SnGe2Se3 (P3m1, #156)
functional: DFT-PBE
calculated smallest direct gap: 0.401 eV

β-Ge3N4 (P63/m)
functional: DFT-PBE
static dielectric constant: 10.3
measured: Ge3N4 (phase not stated): static permittivity 6.5 (film)

TaTi3Si4 (Pmmm, #47), +2.4% (100) biaxial strain, out-of-plane dimension fixed
functional: DFT (LDA)
density of states within about 0.2 eV of the Fermi level: 0.601 states/eV per atom
energy relative to the unstrained cell: 16.46 meV/atom
mean in-plane stress, positive in tension: 7.630 GPa

CuInSe2 (P-4m2), at 1 GPa
functional: vdW-DF2
lowest optical phonon at the zone centre (negative if imaginary): 45.33 cm⁻¹

Ga5Al2PAs6 (R3m, #160)
functional: SevenNet-0 (machine-learned potential)
lowest optical phonon at the zone centre (negative if imaginary): 32.36 cm⁻¹

half-Heusler MgAuSn (F-43m)
functional: DFT-PBE
elastic constant C44: 30.91 GPa
Poisson's ratio (Hill average): 0.324
longitudinal speed of sound in a polycrystal: 3.553 km/s
transverse speed of sound in a polycrystal: 1.812 km/s
elastic Debye temperature: 212.5 K

BaReO3 (P6_3mc, #186), +2% (0001) biaxial strain, out-of-plane dimension fixed
functional: DFT-PBEsol
mean distance to the nearest neighbour: 2.155 Å
shortest distance from Re to its first shell of neighbours: 2.013 Å
longest distance from Re to its first shell of neighbours: 2.030 Å

Pb2FeTaO6 (P4/mmm), -2% biaxial strain in the (100) plane
functional: DFT-PBE
density of states within about 0.2 eV of the Fermi level: 0.295 states/eV per atom
spin polarisation near the Fermi level: -47.59 %
largest spin moment on one atom: 3.385 μB
energy relative to the unstrained cell: 9.888 meV/atom
mean in-plane stress, positive in tension: -5.854 GPa
measured: unstrained Pb2FeTaO6 (alloy, R3m): ordered moment 3.08 μB (for Fe, 10 K, neutron powder diffraction)

ordered In0.75Ga0.25P (Cm, #8), uniaxial strain ∥ [001]: +1%
functional: PET-MAD-S 1.6 (machine-learned potential)
volume: 24.4 Å³ per atom

LiAgCS3 (Cc, #9)
functional: DFT-PBEsol
mean distance from the S site to its first shell of neighbours: 1.715 Å

SrMgNi4O8 (I-4m2, #119), AFM stacking of FM (100) layers
functional: DFT-PBEsol
density: 4.595 g/cm³
mean distance to the nearest neighbour: 1.893 Å

InGa3Sb2As2 (Amm2)
functional: PBE+D3(BJ)
volume: 27.6 Å³ per atom

MgCdZn2S4 (Cm, #8)
functional: DFT-PBEsol
volume: 21.4 Å³ per atom

GaAlSb2 (P3m1), -1.5% uniaxial strain along [11-20]
functional: PBE0@PBE
calculated smallest direct gap: 1.567 eV

LaLi2In (Fm-3m, #225)
functional: RPBE+D3
lowest optical phonon at the zone centre (negative if imaginary): 86.24 cm⁻¹

ordered PbSe0.5Te0.5 (P4/mmm, #123), uniaxial strain ∥ [110]: +0.75%
functional: DFT-PBE
lattice constant a: 4.548 Å
lattice constant c: 6.404 Å
density: 7.785 g/cm³
mean distance to the nearest neighbour: 3.202 Å
shortest distance from Se to its first shell of neighbours: 3.202 Å
longest distance from Se to its first shell of neighbours: 3.229 Å

Pb2NbTiO6 (R3m, #160)
functional: DFT-PBEsol
density of states within about 0.2 eV of the Fermi level: 0.264 states/eV per atom

NbP (niobium phosphide) (I4_1md, #109), -0.5% (001) biaxial strain
functional: HSEsol+SOC
remark: doubtful: the step to a band edge, which was taken from another method's bands, may not hold here
calculated band gap: 0.00 eV
measured: unstrained NbP (non-centrosymmetric tetragonal, I41md): band gap 0 eV (metallic, no gap)

Cr2I2ClBr3, two-dimensional crystal, in-plane ε_xx = ε_yy = +0.5%
functional: PBEsol+U
largest spin moment on one atom: 3.204 μB

ordered Hf0.6Zr0.4N (R-3m, #166), uniaxial strain ∥ [010]: +1.5%
functional: DFT-PBE
density of states within about 0.2 eV of the Fermi level: 0.319 states/eV per atom
energy relative to the unstrained cell: 2.874 meV/atom
uniaxial stress, positive in tension: 5.389 GPa

Re3B (Cmcm, #63), +3% strain along the [010] axis, no transverse cell relaxation
functional: DFT-PBE
calculated band gap: 0.00 eV
measured: unstrained Re3B (Cmcm): band gap 0 eV (a metal, no gap)

Cd5SSe2Te2 (R3m, #160)
functional: DFT-PBEsol
formation energy: -0.48 eV per atom

InGa2AlO6 (R3, #146), +2.4% (0001) biaxial strain
functional: GW (G0W0@PBE)
calculated band gap: 3.89 eV

Mg2Co3Ni3C2 (Pmmm)
functional: DFT (LDA)
density of states within about 0.2 eV of the Fermi level: 0.577 states/eV per atom
energy relative to the P-4m2 order: -7.182 meV/atom

V2NPO (P2/m, #10)
functional: DFT-PBE
density of states within about 0.2 eV of the Fermi level: 0.832 states/eV per atom

ordered ZnS0.2Te0.8 (R3m, #160)
functional: DFT-PBEsol
electron effective mass: 0.11 electron masses

CdHgSeTe (P3m1, #156), uniaxial strain ∥ [0001]: -1.5%
functional: PET-OMAD-S (machine-learned potential)
remark: without LO-TO splitting
highest zone-center phonon: 162 cm⁻¹

TiCo (Pm-3m, #221), -1.5% (001) biaxial strain
functional: DFT (LDA)
remark: not the ground state
mean Fermi velocity: 3.190 10⁵ m/s
largest spin moment on one atom: 0.000 μB
energy relative to the unstrained cell: 2.502 meV/atom
mean in-plane stress, positive in tension: -1.818 GPa

FeCo9 (Amm2, #38)
functional: DFT-PBE
volume: 11.0 Å³ per atom

ordered Cd0.2Zn0.8Se (I-4m2, #119), -3% strain along the [001] axis, no transverse cell relaxation
functional: MACE-MPA-0 (machine-learned potential)
energy relative to the unstrained cell: 5.143 meV/atom
uniaxial stress, positive in tension: -2.226 GPa

ZrCu (R-3m, #166), using the TiCu cell parameters
functional: DFT-PBE
density of states within about 0.2 eV of the Fermi level: 0.839 states/eV per atom
mean Fermi velocity: 4.516 10⁵ m/s

Sn2HfZrO6 (P4/mmm, #123)
functional: HSE06@PBE
calculated smallest direct gap: 2.744 eV